Formula  Space group  Case  Theory  Remark  Result  expt.
WNbCrN3  R32  -  BLYP  -  density of states within about 0.4 eV of the Fermi energy 0.448 states/eV per atom; spin polarisation near the Fermi level 49.68 %; largest local magnetic moment (spin contribution) 1.620 μB  -
CaCu2Ge2  I4/mmm  -  revPBE  -  density of states within about 0.2 eV of the Fermi energy 0.305 states/eV per atom  -
Ba3Si6N4O9  P3  (0001) biaxial strain, ε∥ = +3%, ε⊥ = 0  SevenNet-l3i5 (machine-learned potential)  -  strain-induced change in total energy 18.32 meV/atom; ⟨σ∥⟩ (tension positive) 6.374 GPa  -
LaIn2N3  P-3m1  -  PET-OMat-S (machine-learned potential)  -  K0 140 GPa  -
Eu2NdPd2  R-3  -  PBE+U  -  formation energy per atom -0.61 eV per atom  -
Co2AgPd2Si5  P4mm  -  DFT (LDA)  -  density of states within about 0.2 eV of the Fermi energy 0.518 states/eV per atom  -
D022 TaAl3  I4/mmm  at 16 GPa  DFT-PBE  -  mean atomic volume 14.4 Å3/atom  TaAl3 (I4/mmm) at ambient pressure: volume = 15.75 Å³/atom (293 K, diffraction)
NbN  Fm-3m  -  DFT-r2SCAN  -  mean atomic volume 10.7 Å3/atom  volume = 10.57 Å³/atom (diffraction)
In4As3Sb  Pmm2  -  DFT-PBEsol  -  D_calc 5.616 g/cc; nearest-neighbor distance averaged over all atoms 2.660 angstrom; cell parameter a 4.383 angstrom; unit-cell parameter b 8.789 angstrom; c lattice constant 6.185 angstrom; ⟨d⟩ from the In site to its 4 NNs 2.686 angstrom  -
Ni3Pd  Cmmm  at 16 GPa  WC  -  mean Fermi speed 2.892 10⁵ m/s; spin polarisation near the Fermi level -57.00 %; largest local magnetic moment (spin contribution) 0.658 μB  -
omega-WB2  -  at 8 GPa  PET-MAD-S 1.6 (machine-learned potential)  -  mean atomic volume 8.9 Å3/atom  WB2 (P63/mmc) at ambient pressure: volume = 8.91 Å³/atom (diffraction)
TlI  -  2D form, ε_biax = +1% in plane  HSE06@PBE  -  electron affinity 2.50 eV  -
Ti2MnCo  P4/mmm  -  DFT-r2SCAN  -  density of states within about 0.2 eV of the Fermi energy 0.376 states/eV per atom; mean Fermi speed 2.763 10⁵ m/s  -
Si4Ge3C  P-43m  +3% biaxial strain in the (001) plane  r2SCAN+rVV10  -  density of states at the Fermi energy 0.046 states/eV per atom; strain-induced change in total energy 18.70 meV/atom; ⟨σ∥⟩ (tension positive) 5.340 GPa  -
ordered Ta0.5Nb0.5VO5  P4  -  PET-OMAD-S (machine-learned potential)  -  Voigt–Reuss–Hill shear modulus 47.31 GPa; VRH Young's modulus 119.8 GPa; c11 204.8 GPa; c12 43.51 GPa; c13 44.66 GPa; c33 118.5 GPa  -
K2MgHfO4  C2/m  +1% uniaxial strain along [001]  PET-OMat-S (machine-learned potential)  -  mean atomic volume 14.0 Å3/atom  -
HfNiGe2  Pmmn  -  WC  -  mean atomic volume 15.5 Å3/atom  -
HfZr2SiSe8  R3m  at 4 GPa  DFT-PBEsol  -  cell parameter a 4.868 angstrom; c lattice constant 35.05 angstrom; D_calc 7.068 g/cc; nearest-neighbor distance averaged over all atoms 2.622 angstrom; ⟨d⟩ from the Si site to its 8 NNs 2.759 angstrom  -
ordered PbHgS1.5Se0.5  P3m1  at 1.5 GPa  DFT-PBEsol  -  cell parameter a 4.207 angstrom; c lattice constant 15.38 angstrom; D_calc 6.979 g/cc; nearest-neighbor distance averaged over all atoms 2.637 angstrom; shortest Se nearest-neighbour distance 2.611 angstrom; largest Se–ligand distance in the first coordination shell 2.611 angstrom  -
Si2GeSn  P3m1  +1.6% uniaxial strain along [11-20]  GFN1-xTB (tight binding)  -  mean atomic volume 25.1 Å3/atom  -
Li2NbAsO6  R3  -  PW91  -  CBM effective mass 1.01 m_e  -
TiV2NbO8  Pm  uniaxial strain ∥ [001]: +3%  PBE+U  -  net magnetic moment μ 0.24 μB/atom  -
CrVS4  P2/m  -3% (001) biaxial strain  PBE+D3(BJ)  -  mean atomic volume 15.5 Å3/atom  -
Zr2WGe6  C222  -  DFT-PBE  -  density of states within about 0.2 eV of the Fermi energy 0.269 states/eV per atom  -
Pb5S3Te2  I4/mmm  +1.5% biaxial strain in the (110) plane, other dimensions held  DFT (LDA)  -  computed band gap 0.00 eV  -
IrNiCuAl3  Cmcm  -  DFT-r2SCAN  -  mean atomic volume 13.1 Å3/atom  -
Lu3Ru2  P63/m  -  DFT-PBE  doubtful  density of states within about 0.2 eV of the Fermi energy 0.456 states/eV per atom  -
Nb4O5S5  P-1  -  DFT-PBE  -  formation energy per atom -1.57 eV per atom  -
CuPt-ordered GaP0.5As0.5  -  uniaxial strain ∥ [11-20]: +2%  DFT-PBE  -  strain-induced change in total energy 2.988 meV/atom; stress along the uniaxial loading direction (positive for tension) 2.217 GPa  -
Sr3Ru2SnO9  Cmmm  -0.75% biaxial strain in the (001) plane  MACE-MPA-0 (machine-learned potential)  -  mean atomic volume 13.0 Å3/atom  -
moncheite (PtTe2)  -  -  r2SCAN+rVV10  -  density of states within about 0.2 eV of the Fermi energy 0.380 states/eV per atom; mean Fermi speed 5.498 10⁵ m/s  -
W2AlN3  Immm  at 16 GPa  SCAN  -  density of states within about 0.2 eV of the Fermi energy 0.235 states/eV per atom  -